Calculated properties

1. rhombohedral lanthanum iron oxide, [0001] axis strained uniaxially by -1%: HSE06 magnetic moment 1.00 μB per atom [measured: unstrained LaFeO3 (orthorhombic perovskite, Pnma): saturation moment per atom 0.0088 μB (single crystal, in a saturating field, weak ferromagnetic moment of canted antiferromagnet, bulk)]
2. ZrAuCu4 (F-43m): r2SCAN-L (remark: doubtful: it includes the strain energy of another functional's geometry) E_f -0.25 eV/atom
3. MgCdC2N4 (R-3m), 2/2 SL: r2SCAN mean atomic volume 12.1 Å³ per atom
4. WMo2S2Se4 (Cm), uniaxially strained by +2.4% along [010], zero transverse strain: optB88-vdW E_strain 6.464 meV per atom, σ (uniaxial, tension positive) 4.108 GPa
5. Na2GaI3 (Immm): r2SCAN (remark: without LO-TO splitting) highest Γ-point phonon frequency 136 cm⁻¹
6. KNbO3 (P4mm): optB88-vdW mean atomic volume 13.1 Å³ per atom [measured: volume 12.98 Å³/atom (diffraction)]
7. RuMo5Al2 (P-4m2): SOGGA11 E_f -0.25 eV/atom
8. Ta2NbPd6Al3 (Cmmm): PET-OMAD-S (machine-learned potential) bulk modulus K 183 GPa
9. CdSnSeTe (R3m): WC E_f -0.25 eV/atom
10. VPtO4 (I4_1md): MACE-MPA-0 (machine-learned potential) (remark: not the ground state; without LO-TO splitting) highest Γ-point phonon frequency 648 cm⁻¹
11. InSb2GaAlAs5 (Cm): PBEsol maximum phonon frequency at Γ (simulation cell) 333.6 cm⁻¹
12. PbSn3Se4 (Cmmm): r2SCAN crystal density 6.558 g/cc, mean NN distance 3.014 Å, a-axis length 8.574 Å, cell length b 12.12 Å, cell length c 4.285 Å, ⟨d⟩ from the Pb site to its 6 NNs 3.063 Å
13. MoAl2 (Cmmm): PBEsol lowest zone-centre optic mode frequency (negative when imaginary) 140.1 cm⁻¹
14. Cd2SeTe (I-42d), at 0.5 GPa: HSE06 calculated band-gap energy 1.44 eV
15. Ca2InSn (P4/mmm): LDA E_f -0.68 eV/atom
16. TaPO5 (P4/nmm), at 20 GPa: HSE12s calculated band-gap energy 5.65 eV
17. CaMn2O8 (P-3m1): r2SCAN+rVV10 calculated band-gap energy 1.82 eV
18. Y10CuAu (I4/mmm): PBEsol mean atomic volume 27.9 Å³ per atom
19. FeZnSn2O6 (R3): r2SCAN (remark: doubtful: the run may have ended in a false, metastable or unconverged electronic or spin state) lowest zone-centre optic mode frequency (negative when imaginary) -842.7 cm⁻¹
20. CsRb2At3 (P-3m1), biaxially strained by +1% in the (0001) plane: DSH calculated minimum direct energy gap 5.454 eV
21. Ca4PBiBr2 (P2/m): PET-OMAD-S (machine-learned potential) E_f -1.46 eV/atom
22. Y2ZrScP2 (Immm), +0.8% biaxial strain in the (001) plane: r2SCAN lowest zone-centre optic mode frequency (negative when imaginary) 123.2 cm⁻¹
23. Na3TiF7 (R3m): PBEsol crystal density 2.912 g/cc, mean NN distance 2.017 Å, a-axis length 7.240 Å, cell length c 9.413 Å, average distance from Na to its 9 nearest neighbors 2.634 Å
24. TiPtAu2 (P4/mmm): PBEsol mean Fermi speed 1.993 10⁵ m/s, spin polarisation of the electronic states near the Fermi level 58.71 %, modulus of rigidity (Hill average) 40.80 GPa, aggregate Young's modulus Y (VRH) 114.4 GPa, C11 246.4 GPa, C12 160.2 GPa
25. CaBeSi (F-43m): PBEsol (remark: without LO-TO splitting) highest Γ-point phonon frequency 353 cm⁻¹
26. CoPdNi2 (R3m), biaxially strained by -1.2% in the (0001) plane: r2SCAN a-axis length 2.547 Å, cell length c 24.93 Å, crystal density 10.05 g/cc, mean NN distance 2.465 Å, d_min(Co–first shell) 2.436 Å, largest Co–ligand distance in the first coordination shell 2.547 Å
27. Y2In2GaN5 (R-3m): HSE06 lowest zone-centre optic mode frequency (negative when imaginary) 57.60 cm⁻¹
28. AlB2P3 (P3m1), pressurized to 4 GPa: PBEsol lowest zone-centre optic mode frequency (negative when imaginary) 100.8 cm⁻¹
29. C15 Laves phase TaV2, [110] axis strained uniaxially by -3%: HISS (remark: without LO-TO splitting) highest Γ-point phonon frequency 314 cm⁻¹
30. Na2ZrO3 (sodium zirconium oxide) (C2/c): r2SCAN crystal density 3.438 g/cc, mean NN distance 2.089 Å, a-axis length 10.10 Å, cell length b 6.655 Å, cell length c 5.921 Å, interaxial angle β in the conventional cell 115.9 degrees [measured: density 4 g/cm³]
31. SrLi2GeS2Se2 (C2): PBEsol total (electronic + ionic) dielectric constant 10.5
32. CsInBr3 (Imm2), biaxially strained by -3% in the (001) plane: PBEsol (remark: without LO-TO splitting) highest Γ-point phonon frequency 231 cm⁻¹